At the GGA-PBEsol level, Cd3Y4Fe2 [P2/m, #10] (spin polarisation off) shows a lattice parameter along the a axis of 7.090 angstrom, a lattice constant b of 3.770 angstrom, a c-axis length of 7.830 angstrom, a D_calc of 6.771 g/cc and a mean nearest-neighbour distance of 2.673 angstrom.
According to GGA-PBEsol, Ir3RuO8 [Immm, #71] (+3% uniaxial strain parallel to [100]) has an atomic volume of 10.6 Å^3/atom.
At the optB86b-vdW level, PbHgSe2 [P4/mmm, #123] shows a density of electronic states g(E) within roughly 0.2 eV on either side of the Fermi level of 0.360 states/eV per atom.
According to HSE, SrCaFeN2 [C2/m] (-0.75% uniaxial strain along [100]) has an atomic volume of 18.0 Å^3/atom.
At the GFN1-xTB (tight binding) level, Pb6CdTe7 [I4/mmm, #139] shows a lowest q = 0 optical phonon frequency ν_opt (minus sign if imaginary) of 15.26 cm-1.
According to HSE06+D3, COSe [R3m, #160] has a conduction-band effective mass of 1.40 m₀.
At the PBEsol+D3(BJ) level, BiSF [P3m1, #156] shows a calculated bandgap energy of 1.43 eV.
At the r2SCAN+D3(BJ) level, CuInSn2O6 [R3, #146] shows a calculated bandgap energy of 0.00 eV.
According to SevenNet-l3i5 (machine-learned potential), Ta2Ni2AlIn [P-4m2, #115] (lattice fixed to that of Ta2Pt2AlIn) has a C11 of 78.86 GPa, a C12 of 97.82 GPa, a C13 of 42.15 GPa, a C33 of 131.7 GPa and a C44 of 2.25 GPa.
According to v2-sregTM, TiNbMo2N4 [P-3m1, #164] (lattice fixed to that of HfNbMo2N4) has a calculated bandgap energy of 0.00 eV.
At the rVV10 level, XeC2O4F2 [C2/m] (at 1.5 GPa) shows a lattice parameter along the a axis of 6.121 angstrom, a lattice constant b of 9.693 angstrom, a c-axis length of 4.642 angstrom, a D_calc of 3.108 g/cc, a mean nearest-neighbour distance of 1.466 angstrom and a smallest first-neighbour distance of oxygen of 1.172 angstrom.
According to rVV10, C4Se6 [P21/c, #14] has a smallest first-neighbour distance of carbon of 1.359 angstrom and a distance from C to its farthest first-shell neighbor of 1.905 angstrom.
According to HSEsol, Y3Ru2Zn4 [C2/m, #12] ((001) plane strained biaxially by +2%) has a calculated bandgap energy of 0.00 eV.
According to rigid-ion Morse (force field), anatase TiO2 (-1.5% uniaxial strain parallel to [100]) has an atomic volume of 11.4 Å^3/atom. Measurements on unstrained TiO2 (I41/amd) find a volume of 11.35 Å³/atom (298 K, diffraction).
According to r²SCAN, In4GaAsSb4 [Imm2] (+0.8% biaxial strain in the (001) plane) has a direction-averaged in-plane stress σip (positive for tension) of 0.510 GPa.
According to HSE, Ba2ZrSTe2Se [Immm, #71] (remark: doubtful: it includes the strain energy of another functional's geometry) has a formation energy from the elements of -1.89 eV per atom.